DFT results

CaYAl4 (F-43m, cubic) was studied in G0W0 from r²SCAN, where its G0W0 electron lifetime at 2 eV equals 6.4 fs, its λ_IMFP of electrons at an energy of 2 eV (G0W0) equals 2.3 nm, its λ_IMFP of electrons at an energy of 5 eV (G0W0) equals 0.7 nm, its hot-hole lifetime at 2 eV (G0W0) equals 5.4 fs and its hole λ_inel (2 eV, G₀W₀) equals 2.9 nm.

Within PBEsol, Ag2Pd14Te9 (I4/m) is found to have a modulus of elasticity in shear of 38 GPa and a modulus of elasticity of 102 GPa.

Y2Co3Al9 (Cmcm) was studied in r2SCAN, where its r2SCAN square-wire resistivity ρ (w = 8 nm, T = 300 K, any SOC correction included) equals 45.2 μΩ·cm, its τ_Drude (300 K, r2SCAN, SOC-corrected where applicable) equals 16.5 fs, its phonon-limited resistivity at 77 K from the Ziman formula (r2SCAN, including any spin-orbit correction) equals 3.72 μΩ·cm, its r²SCAN intraband plasma frequency with spin-orbit coupling correction, if any equals 2.89 eV, its r2SCAN phonon-limited temperature coefficient of resistivity α at 300 K with any correction for spin-orbit coupling equals 0.395 % per K and its ratio of worst-direction to best-direction resistivity in r2SCAN, after any SOC correction equals 2.79.

Within HSE06, Sr3P4 (Fdd2, orthorhombic) is found to have a volume of 26 Å³/atom. As measured, Sr3P4 (Fdd2) has a volume of 25.90 Å³/atom (diffraction).

Within r2SCAN, Y2MoO6 (P2/c, monoclinic) is found to have a net magnetization of 0.0 μB per atom.

BaNi5Ge3 (Cmcm, orthorhombic) was studied in r2SCAN, where its modulus of elasticity in shear equals 55 GPa and its modulus of elasticity equals 143 GPa.

Within PBEsol, with the gap widened to HSE06's, MgAl2GeN4 (I-42m, tetragonal) is found to have an optical dielectric constant ε_∞ with the gap opened to match HSE06 of 4.3 and a static dielectric constant ε_0 with a scissor correction to the HSE06 gap of 8.2.

Within r²SCAN+rVV10, LiHgBr3 (Pnma, orthorhombic) is found to have a net magnetization of 0.0 μB per atom.

Within HSE06, In2GeTe (I-42d, tetragonal) is found to have a calculated E_g^dir of 0.50 eV and a calculated electronic band gap E_g with SOC included of 0.31 eV.

wurtzite gallium monophosphide (P6_3mc, hexagonal) was studied in r2SCAN, where its net magnetization equals 0.0 μB per atom.

Within r2SCAN, copper aluminium ditelluride (I-42d, tetragonal) is found to have a BTE-calculated LTC along the a axis at 300 K using r2SCAN of 9.90 W/m-K, a BTE-calculated b-direction phonon thermal conductivity κ_ph at 300 K in r2SCAN of 9.90 W/m-K, a r2SCAN BTE lattice thermal conductivity along c at 300 K of 9.76 W/m-K, a Λ_50 at 300 K (phonon BTE, r2SCAN) of 150.1 nm, an average lattice thermal conductivity κ_L at 300 K without isotope scattering (Boltzmann transport equation, r2SCAN) of 10.08 W/m-K and a four-phonon contribution to the total scattering rate of heat-carrying phonons at 300 K (BTE, r2SCAN) of 15.9 %. Experimentally, CuAlTe2 (I-42d) has a thermal conductivity of 5.6 W/(m K) (300 K, less the electrons' part) and a thermal conductivity of 0.0325 W/(cm K), or 3.25 W/(m K) (chalcopyrite).

NbReSi (P-62m, hexagonal) was studied in r2SCAN, where its calculated energy gap equals 0.0 eV. Experiment gives NbReSi (Ima2) a band gap of 0 eV (a metal, no gap).

Within r²SCAN+rVV10, LuTa7O19 (P-6c2, hexagonal) is found to have a bulk modulus K of 204 GPa.

Within r2SCAN, a (11-20) slab of GdCdSn (P6_3/mmc, hexagonal) is found to have an E_surf of 1.0 J m-2.

Within r2SCAN, Ag2HgSiSe4 (I-42m, tetragonal) is found to have a volumetric mass density of 6.10 g cm⁻³, an energy relative to competing phases of 16 meV per atom and a cohesive energy per atom of 2.94 eV atom⁻¹.

Within r²SCAN+rVV10, ordered Cd0.25Zn0.75S (P-43m, cubic) is found to have a net magnetization of 0.0 μB per atom.

KVO2(SeO4)·H2O (P2_1/c, monoclinic) was studied in r2SCAN, where its BTE-calculated LTC along the a axis at 300 K using r2SCAN equals 1.45 W/m-K, its BTE-calculated b-direction phonon thermal conductivity κ_ph at 300 K in r2SCAN equals 1.49 W/m-K, its r2SCAN BTE lattice thermal conductivity along c at 300 K equals 1.77 W/m-K, its Λ_50 at 300 K (phonon BTE, r2SCAN) equals 10.4 nm, its average lattice thermal conductivity κ_L at 300 K without isotope scattering (Boltzmann transport equation, r2SCAN) equals 1.49 W/m-K and its four-phonon contribution to the total scattering rate of heat-carrying phonons at 300 K (BTE, r2SCAN) equals 22.0 %.

Within a model fitted to full electron-phonon transport (PBEsol, on bands fitted to HSE06's), ottemannite ditin trisulfide is found to have a maximum p-type power factor (direction-averaged, from a model fitted to full matrix elements) of 4.5 μW/(cm K²).

A (210) slab of ordered In0.75Ga0.25Bi (P-43m, cubic) was studied in r²SCAN+rVV10, where its E_surf equals 0.5 J m-2.

aluminium monosulfide (R3m, rhombohedral) was studied in Meep, on r²SCAN+rVV10 with the gap of HSE06, where its zone efficiency of a planar lens at 633 nm equals 57.1 %.

Within r²SCAN+rVV10, a (100) slab of Mg2CdTe3 (Imm2, orthorhombic) is found to have an E_surf of 0.4 J m-2.

ErPdSb (F-43m, cubic) was studied in r²SCAN+rVV10, where its bulk modulus K equals 105 GPa.

Within HSE06, tetragonal zircon bismuth vanadium tetraoxide (I4_1/amd, tetragonal) is found to have an enthalpy of formation of -2.0 eV atom⁻¹.

Within r²SCAN0, DyTiSbO6 (P312, trigonal) (remark: 4f levels left out) is found to have a calculated E_g^dir of 6.07 eV and a calculated electronic band gap E_g with SOC included of 5.90 eV.

Within r²SCAN+rVV10, a (10-10) slab of barium hydroxide iodide (P6_3mc, hexagonal) is found to have a VBM depth below vacuum of 5.9 eV.

PtSeS (P3m1, trigonal) was studied in r2SCAN, where its volumetric mass density equals 7.85 g cm⁻³, its energy relative to competing phases equals 13 meV per atom and its cohesive energy per atom equals 4.16 eV atom⁻¹.

Within r2SCAN, CaSc2Pt3 (P4/mmm) is found to have a volume of 19 Å³/atom.

Within r²SCAN+rVV10, Sc5Ga2Sb (Cmcm, orthorhombic) is found to have a volume of 21 Å³/atom.

chalcopyrite CdSiAs2 (I-42d) was studied in r2SCAN, where its BTE-calculated LTC along the a axis at 300 K using r2SCAN equals 7.86 W/m-K, its BTE-calculated b-direction phonon thermal conductivity κ_ph at 300 K in r2SCAN equals 7.86 W/m-K, its r2SCAN BTE lattice thermal conductivity along c at 300 K equals 7.09 W/m-K, its Λ_50 at 300 K (phonon BTE, r2SCAN) equals 231.8 nm, its average lattice thermal conductivity κ_L at 300 K without isotope scattering (Boltzmann transport equation, r2SCAN) equals 7.72 W/m-K and its four-phonon contribution to the total scattering rate of heat-carrying phonons at 300 K (BTE, r2SCAN) equals 14.3 %.

Ag2CdGeS4 (Pna2_1, orthorhombic) was studied in AMSET without the carriers' screening of phonons (r²SCAN's bands fitted to HSE06's, with spin-orbit coupling), where its p-type carrier mobility at 600 K computed with AMSET equals 3 cm²/Vs, its AMSET-calculated p-type power factor maximized over carrier concentration at 600 K equals 4.3 μW/(cm K²), its AMSET-predicted Seebeck coefficient α at n_h = 10¹⁹ cm⁻³ and T = 600 K equals 487 μV K⁻¹, its p-type zT_max at 600 K for an assumed κ_lat equals 0.23, its hole mobility μ_h at 600 K along the second-highest-mobility axis (AMSET) equals 3 cm²/Vs and its inverse hole lifetime due to polar phonons in the impurity-free crystal at 600 K equals 284.6 per ps.

stannite Cu2HgSnSe4 (I-42m, tetragonal) was studied in r2SCAN, where its bulk modulus K equals 60 GPa.

monolithium phosphate (Pna2_1, orthorhombic) was studied in r²SCAN+rVV10, where its volumetric mass density equals 2.17 g cm⁻³, its energy relative to competing phases equals -14 meV per atom and its cohesive energy per atom equals 4.64 eV atom⁻¹. In experiments on it, the density is 2.03 g/cm³.